DFT results

| compound | space group | case | functional | remark | result | measured |
|---|---|---|---|---|---|---|
| B2 GaRu | - | (001) in-plane biaxial strain of +1.5% | SCAN | - | N(E) within ~0.2 eV of E_F 0.819 states/eV per atom; average band velocity magnitude at E_F 5.211 10⁵ m/s; strain energy E_s 6.439 meV atom⁻¹; average in-plane stress (σ_xx + σ_yy)/2 (tensile > 0) 5.080 GPa | - |
| In2Cu2AgNi | P3m1 | - | HSE06 hybrid DFT | - | N(E) within ~0.2 eV of E_F 0.246 states/eV per atom; VRH shear modulus G 31.87 GPa; Hill Young's modulus E_H 86.95 GPa; elastic stiffness constant C11 174.2 GPa; elastic stiffness constant C12 87.58 GPa; elastic stiffness constant C13 58.25 GPa | - |
| PdZrSc2 | P4/mmm | (001) in-plane biaxial strain of +1% | HSE12s | doubtful: the average over energy may be far from the value at the Fermi level itself, and can even change the other way | N(E) within ~0.2 eV of E_F 0.843 states/eV per atom | - |
| NiW4 | I4/m | (001) in-plane biaxial strain of -2% | DFT (PBEsol) | - | N(E) within ~0.2 eV of E_F 0.810 states/eV per atom; strain energy E_s 11.08 meV atom⁻¹; average in-plane stress (σ_xx + σ_yy)/2 (tensile > 0) -5.723 GPa | - |
| Sc3CoCd | P63/mmc | - | r2SCAN meta-GGA | - | N(E) within ~0.2 eV of E_F 1.123 states/eV per atom | - |
| InPt2Np2 | P4/mbm | - | r2SCAN meta-GGA | not the ground state | N(E) within ~0.2 eV of E_F 0.899 states/eV per atom; DOS spin polarization near E_F 45.61 %; max. atomic spin moment m_s 3.652 μ_B | - |
| Ni3Ta2 | P4/nmm | (001) in-plane biaxial strain of +1% | r2SCAN meta-GGA | - | N(E) within ~0.2 eV of E_F 0.446 states/eV per atom; strain energy E_s 3.064 meV atom⁻¹; average in-plane stress (σ_xx + σ_yy)/2 (tensile > 0) 3.663 GPa | - |
| MnRh2Ga | I4/mmm | - | TASK | - | N(E) within ~0.2 eV of E_F 0.408 states/eV per atom; average band velocity magnitude at E_F 5.288 10⁵ m/s; DOS spin polarization near E_F 37.95 %; max. atomic spin moment m_s 4.114 μ_B | - |
| B5NPSb3 | Cm | - | DFT (PBEsol) | - | N(E) within ~0.2 eV of E_F 0.049 states/eV per atom | - |
| Mn2GeSn | P4/mmm | on the lattice of Mn2GeAl | r2SCAN meta-GGA | - | N(E) within ~0.2 eV of E_F 0.798 states/eV per atom; average band velocity magnitude at E_F 3.424 10⁵ m/s; DOS spin polarization near E_F -27.21 %; max. atomic spin moment m_s 2.243 μ_B | - |
| AlSiSb | P-3m1 | - | r2SCAN+rVV10 | - | N(E) within ~0.2 eV of E_F 0.036 states/eV per atom | - |
| Ga3NiMn2 | P4/mmm | - | BLYP | - | N(E) within ~0.2 eV of E_F 0.473 states/eV per atom; DOS spin polarization near E_F -18.24 %; max. atomic spin moment m_s 2.351 μ_B | - |
| Cu2Sr3O5 | Immm | - | LAK | - | N(E) within ~0.2 eV of E_F 0.221 states/eV per atom | - |
| AlCu | Pm-3m | - | rSCAN | - | N(E) within ~0.2 eV of E_F 0.290 states/eV per atom; average band velocity magnitude at E_F 9.085 10⁵ m/s | - |
| Zr4HfCN4 | R3m | +1% [1-100] uniaxial strain | r2SCAN meta-GGA | - | N(E) within ~0.2 eV of E_F 0.302 states/eV per atom; strain energy E_s 1.324 meV atom⁻¹; uniaxial stress (+ tensile, − compressive) 3.708 GPa | - |
| InGe2Te3 | Immm | (001) in-plane biaxial strain of +1.5% | HISS+SOC | - | N(E) within ~0.2 eV of E_F 0.318 states/eV per atom | - |
| Ta2W6NbMo | Amm2 | - | DFT-LDA | - | N(E) within ~0.2 eV of E_F 0.437 states/eV per atom | - |
| MoV5C4 | P4/m | - | v2-sregTM | - | N(E) within ~0.2 eV of E_F 0.484 states/eV per atom | - |
| CoFe2Mn | I4/mmm | - | PBEsol+SOC | doubtful: the run may have ended in a false, metastable or unconverged electronic or spin state | N(E) within ~0.2 eV of E_F 1.653 states/eV per atom; max. atomic spin moment m_s 0.855 μ_B; maximum absolute site-resolved orbital moment m_orb 0.015 μ_B | - |
| Ni3In2Te2 | C2/m | on the lattice of Ni3Bi2Te2 | r2SCAN meta-GGA | - | N(E) within ~0.2 eV of E_F 0.532 states/eV per atom | - |
| Zn4Ir3 | R-3m | - | HSE06 hybrid DFT | - | N(E) within ~0.2 eV of E_F 0.437 states/eV per atom; VRH shear modulus G 49.15 GPa; Hill Young's modulus E_H 134.6 GPa; elastic stiffness constant C11 266.2 GPa; elastic stiffness constant C12 149.4 GPa; elastic stiffness constant C13 115.1 GPa | - |
| Ga5Ru2Ba | Immm | (001) in-plane biaxial strain of +1% | r2SCAN meta-GGA | - | N(E) within ~0.2 eV of E_F 0.449 states/eV per atom | - |
| B2 plutonium monosulphide | - | - | mBEEF | - | N(E) within ~0.2 eV of E_F 0.942 states/eV per atom; average band velocity magnitude at E_F 1.349 10⁵ m/s; DOS spin polarization near E_F 99.97 %; max. atomic spin moment m_s 5.789 μ_B | - |
| Co4N | Pm-3m | +2% uniaxial strain along [001] | DFT-LDA | - | N(E) within ~0.2 eV of E_F 1.402 states/eV per atom; DOS spin polarization near E_F -71.25 %; max. atomic spin moment m_s 1.856 μ_B; E_MAE (easy axis > 0) 0.000 meV atom⁻¹; K_MCA (> 0 for an easy axis) 0.007 MJ/m³; atomic orbital magnetic moment (most magnetic element) 0.073 μ_B | Co4N (Pm-3m): ordered moment 1.43 μB (film, for Co, 300 K, XMCD) |
| WZr2Se3Te3 | Cm | at 4 GPa | HSE06 hybrid DFT | - | N(E) within ~0.2 eV of E_F 0.351 states/eV per atom | - |
| CdPd5 | C2/m | - | DFT (PBEsol) | - | N(E) within ~0.2 eV of E_F 1.358 states/eV per atom | - |
| Al3Ni2 | P63/mmc | at a pressure of 6 GPa | DFT-LDA | - | N(E) within ~0.2 eV of E_F 0.442 states/eV per atom | - |
| InCoMn2 | F-43m | (001) in-plane biaxial strain of +3.6% | LDA (VWN) | doubtful | N(E) within ~0.2 eV of E_F 0.741 states/eV per atom; average band velocity magnitude at E_F 1.896 10⁵ m/s; DOS spin polarization near E_F -4.06 %; max. atomic spin moment m_s 3.042 μ_B | - |
| Ga4MgSr | P-6m2 | - | HSE06 hybrid DFT | - | N(E) within ~0.2 eV of E_F 0.222 states/eV per atom | - |
| InAu4Sb3 | Cmmm | (010) in-plane biaxial strain of -1.5% | r2SCAN meta-GGA | - | N(E) within ~0.2 eV of E_F 0.445 states/eV per atom; strain energy E_s 5.636 meV atom⁻¹; average in-plane stress (σ_xx + σ_yy)/2 (tensile > 0) -2.654 GPa | - |
| ZrHf2N | Cmmm | - | MS1 | - | N(E) within ~0.2 eV of E_F 0.402 states/eV per atom; average band velocity magnitude at E_F 4.388 10⁵ m/s | - |
| V5Se4 | I4/m | at a pressure of 12 GPa | vdW-DF-C09 | - | N(E) within ~0.2 eV of E_F 0.657 states/eV per atom | - |